Computed values

crystal	space group	case	method	remark	result	experimental value
ordered Si0.5Ge0.5	R-3m	Sb(Ge) defect, 1/14 substitution	PBEsol	doubtful	ΔE_sub 0.87 eV	-
LiGe(110) surface	I41/a	slab thickness = 7.0 Å	PBE	-	vacuum work function 3.59 eV	-
ordered In0.5Ga0.5AlO3	R3	-	LDA	-	average electron effective mass 0.31 m_e	-
AlBN2	-	(11-20) film, about 7 Å thick (on the ordered crystal's own axes), with In for the outermost Al	PBEsol	-	VBM depth below vacuum 4.13 eV	-
ordered In0.4Ga0.6P0.2As0.8(11-20) surface	R3m	slab thickness = 8.2 Å	HSE06+D3(BJ)	-	calculated direct band gap 1.869 eV	-
PtPdZn2	Pmmm	(110) surface, 6.6 Å film	PBE	-	density of electronic states g(E) within roughly 0.2 eV on either side of the Fermi level 0.349 states/eV per atom	-
fluorite-type cobalt disilicide(110) surface	-	slab thickness = 9.4 Å	PET-OMAD-S (machine-learned potential)	-	surface formation energy 1.94 J/m^2	-
Sn4As3	R-3m	(10-11) surface, 7.0 Å film	PBE	-	vacuum work function 4.26 eV	-
niobium carbide	P63/mmc	-	MEAM (force field)	-	cell volume per atom 11.9 Å³ per atom	NbC (Fm-3m): volume = 11.16 Å³/atom (diffraction)
ZnGeHfSnO6	R3	-	LDA	-	E_f -2.28 eV/atom	-
antifluorite magnesium silicide(110) surface	-	slab thickness = 8.9 Å	PBEsol	-	surface formation energy 0.86 J/m^2	-
Pt2GeSi	Pmn21	(100) surface, 7.3 Å film	optB88-vdW	doubtful: it includes the strain energy of another functional's geometry	surface formation energy 1.40 J/m^2	-
ordered Ga0.75In0.125Al0.125N	P-42m	neutral V(N) defect (next to 1 Al and 3 Ga), 32-atom cell, chemical potentials of the pure elements	PBEsol	-	formation energy 4.10 eV	-
InGa3Al2N6	P3m1	neutral V(Ga) defect (site 3 of 3), 36-atom cell, chemical potentials of the pure elements	PET-OMat-S (machine-learned potential)	-	formation energy 6.90 eV	-
ordered Si0.125Ge0.875	Pmm2	neutral V(Ge) defect (site 2 of 5), 32-atom supercell	rVV10	doubtful	total spin magnetic moment of the cell 0.215 μB; max. atomic spin moment ms 0.017 μB	-
Ta2W2Mo(110) surface	I4mm	slab thickness = 9.1 Å	PBE	-	surface formation energy 2.91 J/m^2	-
tetragonal zircon bismuth vanadate(110) surface	-	slab thickness = 5.2 Å	r2SCAN+rVV10	doubtful: it includes the strain energy of another functional's geometry	surface formation energy 0.65 J/m^2	-
YScAl3N5	Imm2	-	PET-MAD-S 1.6 (machine-learned potential)	-	maximum phonon frequency at Γ (simulation cell) 786.3 cm⁻¹	-
aluminum niobate(100) surface	P21	slab thickness = 9.7 Å	HSE06	-	calculated direct band gap 4.009 eV	-
V6GeSi	Pm-3	-	PW91	doubtful	density of electronic states g(E) within roughly 0.4 eV on either side of the Fermi level 1.152 states/eV per atom	-
CdI2-type platinum diselenide	-	sheet, 1 monolayer	PBE	-	CBM depth below vacuum 4.16 eV	-
Pt2Mo-type VNi2(001) surface	Immm	slab thickness = 11.3 Å	PET-OMAD-S (machine-learned potential)	-	surface formation energy 2.76 J/m^2	-
LaY3Se4	Pm-3m	-	LDA (VWN)	-	density of electronic states g(E) within roughly 0.4 eV on either side of the Fermi level 0.500 states/eV per atom	-
nickel tungstate(001) surface	P2/c	slab thickness = 5.0 Å	PBE	-	nearest-neighbor distance averaged over all atoms 1.817 Å; height difference between the highest and lowest nuclei in the film 4.282 Å; minimum interatomic distance 1.798 Å	-
Sb2SeTe2	R3m	sheet, 2 layers	PBE+D3(BJ)	doubtful	VBM depth below vacuum 5.26 eV	-
OsRuAs4	P2/m	(110) surface, 8.0 Å film	PBEsol	-	calculated bandgap 0.00 eV	-
CaAl2Si2(11-20) surface	P-3m1	slab thickness = 6.2 Å	PBE	-	surface formation energy 0.93 J/m^2	-
chalcopyrite AgInSe2	I-42d	-	PET-OMAD-S (machine-learned potential)	-	C44 18.96 GPa; VRH Poisson's ratio 0.377; vL (polycrystal) 3.461 km s⁻¹; transverse sound velocity vt of the polycrystalline aggregate 1.536 km s⁻¹; θD^el 171.3 K	longitudinal speed of sound = 3.296 km/s (tetragonal chalcopyrite, ceramic, ultrasonic resonance interference), transverse speed of sound = 1.515 km/s (tetragonal chalcopyrite, ceramic, ultrasonic resonance interference), Debye temperature = 138 K (chalcopyrite, single crystal)
Pb2SSe	P4/mmm	(110) surface, 9.2 Å film	PBE	-	CBM depth below vacuum 3.68 eV	-
WMo2(10-10) surface	P-3m1	slab thickness = 7.6 Å	LDA	-	vacuum work function 4.47 eV	-
zirconium tetrachloride	P2/c	-	r2SCAN	doubtful	average electron effective mass 3.13 m_e	-
TaTi2SnSe8	P2/m	neutral V(Se) defect (site 3 of 4), 24-atom supercell	PBE+D3(BJ)	-	average outward breathing displacement of the defect's nearest neighbours 0.274 Å; maximum atomic displacement in the host lattice 0.322 Å	-